First-principles data

We ran r²SCAN on intermetallic Ba3Al5 (P63/mmc, #194) and found that its volume is 29.3 Å³/atom.

When strontium gold oxide (SrAuO2) (C2/m, #12) is calculated with HSE, the least vertical distance from the electrons' band to the next, near its edge, in HSE06, up to 5 eV is 1.60 eV.

We ran HSE on X2 phase yttrium oxyorthosilicate and found that its energy of formation is -3.52 eV/atom. In experiments on it, the formation enthalpy is -2868 kJ/mol (high-temperature drop solution calorimetry).

We ran the study of a defect (r²SCAN, against HSE06's band edges) on Ge on Si's site in 4H-SiC (P63mc) and found that its defect's formation energy in mid-gap, under the growth that favours it is 0.84 eV and its defect's formation energy in mid-gap on its cheapest site, under the growth that favours it is 0.84 eV.

When a (331)-oriented surface of ordered In0.75Al0.25As (P-43m, #215) is calculated with r²SCAN+rVV10 (remark: may be polar), the surface energy is 0.94 J/m2.

When Sc3Se2S (Immm) is calculated with r²SCAN+rVV10, the net moment is 0.00 μB/atom.

We ran r²SCAN on the (01-12) surface of 6R-CaSi2 (R-3m) and found that its surface energy is 1.01 J/m2.

We ran r²SCAN on BeZnGe2As4 (I-4) and found that its net moment is 0.00 μB/atom.

We ran GGA-PBEsol on a (100)-oriented surface of indium gallium oxide (In2Ga4O9) (C2/m, #12) and found that its surface energy is 0.49 J/m2.

When MgSnBi2 (I-42d) is calculated with HSE06 with spin-orbit coupling, the computed band gap is 0.00 eV.

When ordered AgAlTe0.5S1.5 (C2, #5) is calculated with HSE, the energy of formation is -0.78 eV/atom.

When Ga3SiCN3 (Pmn21) is calculated with r²SCAN, the net moment is 0.00 μB/atom.